Computed values

We ran HSE12 on BaTeSe2 (C2/c) and found that its calculated smallest direct gap is 1.368 eV and its hole mass (harmonic mean over directions) is 0.551 m_e.
We ran r²SCAN on an I-on-Te substitution (ITe) (next to 4 Hg) in CdHgSeTe (P-4m2) (on 1 of 8 sublattice sites) and found that its substitution energy is 0.11 eV.
We ran optPBE-vdW on Mg3La4Ag (P4/mmm) and found that its density of states within about 0.4 eV of the Fermi level is 1.080 states/eV per atom.
We ran PET-OMat-S (machine-learned potential) on Ni3Cu2Al3 (P-1) (remark: without LO-TO splitting) and found that its highest zone-center phonon frequency is 358 cm-1.
We ran r2SCAN+rVV10 on a neutral Co vacancy (VCo) (9-fold site) in Sc3Co2In4 (P-6) (27-atom supercell, referenced to the pure elements) (remark: doubtful: it includes the strain energy of another functional's geometry) and found that its formation energy is 1.16 eV.
When HfZr2TiTe8 (P2/m) is calculated with optB88-vdW, the density of states within about 0.4 eV of the Fermi level is 0.395 states/eV per atom.
When a neutral Cu antisite on the Co site (CuCo) in IrCoCu2Al6 (P3m1) (40-atom supercell, referenced to the pure elements) is calculated with r²SCAN, the formation energy is 0.33 eV.
When Cr3C2 (R-3c) is calculated with PBEsol+SOC, the density of states within about 0.2 eV of the Fermi level is 1.158 states/eV per atom.
When a Sn-on-Si substitution (SnSi) (5-fold site) in BaPdSi3 (I4mm) (on 1 of 15 sublattice sites) is calculated with PBEsol, the substitution energy is 0.03 eV.
When the (100) surface of TiV5 (Cmmm) (10.8 Å film) is calculated with HSE06, the calculated band gap is 0.00 eV.
When SrCaPd2Ag2 (Imm2) is calculated with LAK, the density of states within about 0.4 eV of the Fermi level is 0.327 states/eV per atom.
We ran PBEsol on K2NiF4-type Sr2CrO4 and found that its volume is 12.6 Å³/atom. Experimentally, Sr2CrO4 (Pna21) has a volume of 14.80 Å³/atom (diffraction).